When zinc-blende ZnS in F-43m is calculated with HSE06, the calculated band gap is 3.40 eV. When ZnS (F-43m) is measured, the band gap is 3.6 eV (β, 0 K).
When lithium triniobate in C2/c is calculated with TM, the calculated band gap is 3.11 eV. Experimentally, LiNb3O8 (P21/c) has a band gap of 3.71 eV (powder, diffuse reflectance).
We ran HSE06 on Al3Ga5O20Si4 in P1 and found that its calculated band gap is 5.79 eV.
We ran r2SCAN on Al2MoZn in I-4m2 and found that its calculated band gap is 0.00 eV.
When wurtzite ZnO in P63mc (+1.5% shear strain between [0001] and [11-20]) is calculated with HSE06, the calculated band gap is 2.49 eV. When unstrained ZnO (wurtzite, P63mc) is measured, the band gap is 3.2 eV.
We ran LDA on Na3AlP2 in Ibam and found that its calculated band gap is 1.41 eV.
When RbAgTl2BrCl3 in Pm (on the lattice of RbKTl2BrCl3) is calculated with HSE06, the calculated band gap is 3.62 eV.
When scandium sesquisulfide in R-3c is calculated with HSE06, the calculated band gap is 2.60 eV. As measured, Sc2S3 (Fddd) has a band gap of 2.53 eV (powder, diffuse reflection spectroscopy).
When Be3CdSe2Te2 in C2 is calculated with HISS, the calculated band gap is 3.26 eV.
When Ag3Y6Al2In in Immm is calculated with r2SCAN, the calculated band gap is 0.00 eV.
When AlAsGa2N2 in Imm2 is calculated with PBEsol, the calculated band gap is 0.00 eV.
We ran r2SCANh on CdGa4SSb4 in R3m and found that its calculated band gap is 0.82 eV.
When InLaS2 in Pmma is calculated with PBEsol, the calculated band gap is 0.00 eV.
When Pt3Rh in P-6m2 is calculated with PBEsol, the calculated band gap is 0.00 eV.
We ran HSE06 on STi2 in P-3m1 (constrained to the Hf2S lattice) and found that its calculated band gap is 0.00 eV. In the lab, unstrained STi2 (Pnnm) shows a band gap of 0 eV (metallic, no gap).
When AlIn4P5 in I-4m2 is calculated with LC-ωPBE, the calculated band gap is 6.39 eV. Experimentally, Al0.2In0.8P (P63mc) has a band gap of 1.8 eV (nanostructure, 300 K, broad cathodoluminescence peak assigned to the shell).
We ran HSE06 on wurtzite MgSe in P63mc (+1.2% biaxial strain in the (11-20) plane) and found that its calculated band gap is 3.60 eV. Experimentally, unstrained MgSe (zinc blende, F-43m) has a band gap of 4.05 eV (300 K).
When tetragonal BaO2 in I4/mmm (-2% uniaxial strain along [100]) is calculated with r2SCAN, the calculated band gap is 2.73 eV.
When Ba3MgCd2O6 in C2 is calculated with CAM-B3LYP, the calculated band gap is 6.43 eV.
When CuNiSrZn in R3m is calculated with SCAN+rVV10, the calculated band gap is 0.00 eV.
When Al2As2InP in I-4m2 (3 GPa) is calculated with HSE06, the calculated band gap is 1.98 eV.
When IrRhZnAl in F-43m (-2.4% biaxial strain in the (110) plane, other dimensions held) is calculated with HSEsol+SOC, the calculated band gap is 0.00 eV.
When Cl6SnZr in R-3 is calculated with r2SCAN, the calculated band gap is 2.51 eV.
We ran TASK on Ag2HfI6 in R-3 and found that its calculated band gap is 2.21 eV.
When BaO4Sr3 in Pm-3m is calculated with r2SCAN+D3(BJ)-ATM, the calculated band gap is 2.90 eV.
We ran r2SCAN+rVV10 on SrPdSb in Cmcm and found that its calculated band gap is 0.00 eV.
When inverse perovskite OSnSr3 (+1.6% uniaxial deformation along [001], cell otherwise fixed) is calculated with HSE12, the calculated band gap is 0.33 eV.
We ran PBEsol on Rb2Na3LiH6 in C2 and found that its calculated band gap is 2.79 eV.
We ran HSE06 on Ba4HIN2 in R-3m (+2.25% uniaxial deformation along [0001], cell otherwise fixed) and found that its calculated band gap is 2.08 eV.
When GaB3N3P in R3m is calculated with GW (G₀W₀@HSE06), the calculated band gap is 1.25 eV.
We ran HSE06 on cubic zirconium mononitride (uniaxial strain ∥ [111]: +3%) and found that its calculated band gap is 0.00 eV. When unstrained ZrN (NaCl type, Fm-3m) is measured, the band gap is 0 eV (a metal, no gap).
When Sc2InGa2N5 in C2/m is calculated with HSE06, the calculated band gap is 3.16 eV.